[r²SCAN+U] Fe3B7O13I [R3c]: largest atomic magnetic moment = 3.40 μ_B, magnetization = 0.00 T, energy gain of the FM state over the most stable alternative spin configuration = -13 meV per magnetic atom
[r²SCAN+U] gadolinium yttrium iron oxide GdYFe2O6 [Pmc2_1, no. 26]: theoretical density = 6.54 g/cm3
[DFT-r2SCAN] Zr3V2GaAl3 [P63/mcm]: magnetization M = 0.0 μB per atom
[DFT-r2SCAN] B3O3N [R32, no. 155]: magnetization M = 0.0 μB per atom
[DFT-r2SCAN] intermetallic PaNi [Fd-3m, no. 227]: formation energy = -0.1 eV per atom
[r²SCAN+rVV10] rubidium lanthanum fluoride RbLa2F7 [P-3m1, no. 164]: computed band-gap energy = 6.3 eV
[DFT-r2SCAN] tantalum vanadium tungsten boride TaVW2B6 [I4_1md, no. 109]: average volume per atom = 9 Å3/atom
[DFT-r2SCAN] intermetallic LaAuGa [Imm2, no. 44]: theoretical density = 9.67 g/cm3, formation energy with respect to competing phases = -54 meV atom⁻¹, cohesive energy of the solid = 4.30 eV per atom, density of states at the Fermi level = 0.42 per eV per atom
[r²SCAN+rVV10] CsTlO [C2/m]: average volume per atom = 27 Å3/atom
[r²SCAN+rVV10] PbCl2·2H2O [P1, no. 1]: average volume per atom = 15 Å3/atom
[DFT-PBE] intermetallic GdMg3 [Fm-3m, no. 225]: theoretical density = 3.84 g/cm3, formation energy with respect to competing phases = -20 meV atom⁻¹, cohesive energy of the solid = 2.14 eV per atom, density of states at the Fermi level = 0.58 per eV per atom
[DFT-r2SCAN] intermetallic GdTl3 [Pm-3m, no. 221]: average volume per atom = 27 Å3/atom [lab value: volume = 25.79 Å³/atom (diffraction)]
[r²SCAN+U+rVV10] zinc manganese oxide Zn3MnO4 [Pmc2_1, no. 26]: largest atomic magnetic moment = 3.99 μ_B, magnetization = 0.00 T, energy gain of the FM state over the most stable alternative spin configuration = -95 meV per magnetic atom
[r²SCAN+D4] CuAu2TaSe4 [P-42m]: magnetization M = 0.0 μB per atom
[r²SCAN+D4] PH4Cl5 [Cm, no. 8]: formation energy = -0.6 eV per atom
[r²SCAN+U] MnCr2O6 [P21/c]: formation energy = -2.0 eV per atom